First-principles data

formula	space group	case	functional	remark	result	measured
CsNaBr2	P4/nmm	on the lattice of CsAgBr2	r²SCAN	-	average electron effective mass 0.36 m0	-
Co5Pd4Ni	P3m1, #156	under uniaxial strain of +1% in the [1-100] direction	r²SCAN	-	DOS within ~0.2 eV of EF 0.848 states/eV per atom; spin polarization around the Fermi energy -68.92 %; largest on-site spin moment 2.120 μ_B	-
Mn2AlB2 MAB phase	Cmmm	spins 120° spiral	GGA-PBEsol	-	mean atomic volume 8.8 Å^3/atom	Mn2AlB2 (Cmmm): volume = 9.35 Å³/atom (diffraction)
B8 AlAs	-	-1% equibiaxial strain in (0001)	AM05	-	computed E_gap 0.00 eV	unstrained AlAs (F-43m): band gap = 2.23 eV (4 K)
TiNbCo2Cu	Ama2	-	GGA-PBEsol	-	incompressibility 192 GPa	-
C5H9I4Hg2NO2	P1, #1	-	GAM	doubtful: it includes the strain energy of another functional's geometry	formation energy -0.41 eV atom⁻¹	-
MgCdZn2O4	Pmm2, #25	-	r²SCAN	-	formation energy -1.83 eV atom⁻¹	-
Co4RhAl5	P4/mmm	-	r²SCAN	-	crystallographic density Dx 6.748 g/cm³; mean nearest-neighbour (NN) spacing 2.463 Å; unit-cell parameter a 2.859 Å; lattice parameter c 14.26 Å; Rh-site bond length averaged over the 12 nearest neighbours 2.651 Å	-
MgScAg2	P4/mmm, #123	-	r²SCAN	-	elastic tensor component C13 66.47 GPa; elastic tensor component C33 99.79 GPa; elastic tensor component C44 46.65 GPa; Poisson's ratio νH in the Hill approximation 0.320; longitudinal wave speed cL in a polycrystal 4.339 km s⁻¹; vt (polycrystal) 2.232 km s⁻¹	-
NbCo2	P63/mmc	+1.6% biaxial strain in the (0001) plane	optB88-vdW	-	DOS within ~0.4 eV of EF 1.498 states/eV per atom; spin polarization around the Fermi energy -4.92 %; largest on-site spin moment 0.588 μ_B	-
NbPt	Pnma	-	vdW-DF-cx	-	computed E_gap 0.00 eV	NbPt (phase not stated): band gap = 0 eV (a metal, no gap)
Cu2GaAlSe4	Ama2, #40	-	GGA-PBEsol	-	formation energy -0.49 eV atom⁻¹	-
YB6	Pm-3m, #221	-	r²SCAN	-	elastic tensor component C33 481.5 GPa; elastic tensor component C44 43.71 GPa; Poisson's ratio νH in the Hill approximation 0.284; longitudinal wave speed cL in a polycrystal 8.968 km s⁻¹; vt (polycrystal) 4.928 km s⁻¹; Debye temperature derived from elastic moduli 765.1 K	Debye temperature = 706 K (CaB6-type cubic, single crystal, calorimetric, low-temperature specific heat)
LaYAl2O6	Imm2, #44	-	r²SCAN	-	mean atomic volume 10.5 Å^3/atom	-
CoPtNi3Al5	P4mm, #99	ordered, space group P4mm, 9% unlike pairs	GGA-PBEsol	-	computed E_gap 0.00 eV	-
monoclinic benzene (C6H6)	-	P = 1 GPa	LDA	-	average electron effective mass 1.07 m0	-